Computed values

1. fluorite-type SrCl2 (Fm-3m): PBE+D3(BJ) bulk modulus 37 GPa [experiment: bulk modulus 36.2 GPa]
2. Sc2InAlN4 (R3m, rhombohedral): DFT (PBEsol) bulk modulus 213 GPa
3. WCu2Pt (P4/mmm, tetragonal): DFT (PBEsol) bulk modulus 227 GPa
4. zinc-blende ZnSe (F-43m), +1% biaxial strain in the (001) plane: DFT (PBEsol) bulk modulus 63 GPa [experiment: unstrained ZnSe (zincblende, F-43m): bulk modulus 62 GPa (ultrasonic)]
5. Cs4HF3 (Pm-3m, cubic): DFT (PBEsol) bulk modulus 21 GPa
6. Al3PAs2 (P3m1, trigonal): GFN1-xTB (tight binding) bulk modulus 68 GPa
7. LiMg7 (P-6m2, hexagonal): DFT (PBEsol) bulk modulus 35 GPa
8. YScAlN3 (P3m1, trigonal), -3% biaxial strain parallel to (0001): DFT (PBEsol) bulk modulus 244 GPa
9. CoRuAl2 (P4/mmm, tetragonal), 1/1 SL: PET-OMat-S (machine-learned potential) bulk modulus 180 GPa
10. NiCuAl2 (P4/mmm, tetragonal): DFT-LDA bulk modulus 174 GPa
11. InAl3Sb4 (P-43m, cubic): DFT (PBEsol) bulk modulus 51 GPa
12. perovskite KMgF3 (Pm-3m): PET-OMAD-S (machine-learned potential) bulk modulus 72 GPa [experiment: bulk modulus 75.6 GPa (perovskite, single crystal, 298 K, adiabatic, ultrasonic pulse)]
13. inverse perovskite Sr3NSb, +1.6% biaxial strain parallel to (111): DFT (PBEsol) bulk modulus 45 GPa
14. alpha-MgH2 (P42/mnm): DFT (PBEsol) bulk modulus 52 GPa [experiment: bulk modulus 45 GPa (TiO2 type)]
15. Al5BN6 (P31m): DFT (PBEsol) bulk modulus 222 GPa
16. B4PAsSb2 (I-42m, tetragonal): PET-OMat-S+D3(BJ) (machine-learned potential) bulk modulus 119 GPa
17. KF (Fm-3m), at 15 GPa: DFT (PBE) bulk modulus 94 GPa [experiment: KF (NaCl structure, Fm-3m) at ambient pressure: bulk modulus 30.5 GPa (298 K, adiabatic)]
18. Nb2Mo (P-3m1): r2SCAN meta-GGA bulk modulus 201 GPa
19. WRu2Al (Fm-3m, cubic): DFT (PBEsol) bulk modulus 280 GPa
20. Li2AuSn (F-43m, cubic), pressurized to 8 GPa: DFT (PBEsol) bulk modulus 104 GPa
21. layered LiCoO2, pressurized to 15 GPa: DFT (PBEsol) bulk modulus 225 GPa [experiment: LiCoO2 (R-3m): bulk modulus 149 GPa (powder, high-pressure X-ray diffraction)]
22. NbFeSb half-Heusler: DFT (PBEsol) bulk modulus 184 GPa
23. WAlN2 (P3m1, trigonal): PET-OMAD-S (machine-learned potential) bulk modulus 252 GPa
24. Li4HCl3 (Pm-3m): DFT (PBE) bulk modulus 31 GPa
25. laurite (RuS2): DFT (PBEsol) bulk modulus 197 GPa
26. Hg2TeS (P-4m2, tetragonal): DFT (PBEsol) bulk modulus 49 GPa
27. epsilon-In2S3: PET-OMAD-S (machine-learned potential) bulk modulus 77 GPa [experiment: In2S3 (I41/amd): bulk modulus 57 GPa (powder, 300 K, synchrotron X-ray diffraction in a diamond anvil cell)]
28. TlBiSe2 (C2/m, monoclinic): PET-OMAD-S (machine-learned potential) bulk modulus 39 GPa [experiment: TlBiSe2 (R-3m): bulk modulus 35.1 GPa (powder, equation of state under pressure)]
29. perovskite KZnF3: DFT (PBEsol) bulk modulus 80 GPa [experiment: bulk modulus 77.6 GPa (from measured elastic constants)]
30. LuLi (Pm-3m, cubic): r2SCAN meta-GGA bulk modulus 34 GPa
31. LiAl (Fd-3m, cubic), at the lattice parameters of LiZn: PET-OMAD-S (machine-learned potential) bulk modulus 76 GPa
32. rock-salt BaO, pressurized to 6 GPa: DFT-LDA bulk modulus 113 GPa [experiment: BaO (Fm-3m) at ambient pressure: bulk modulus 74.06 GPa (298 K, isothermal)]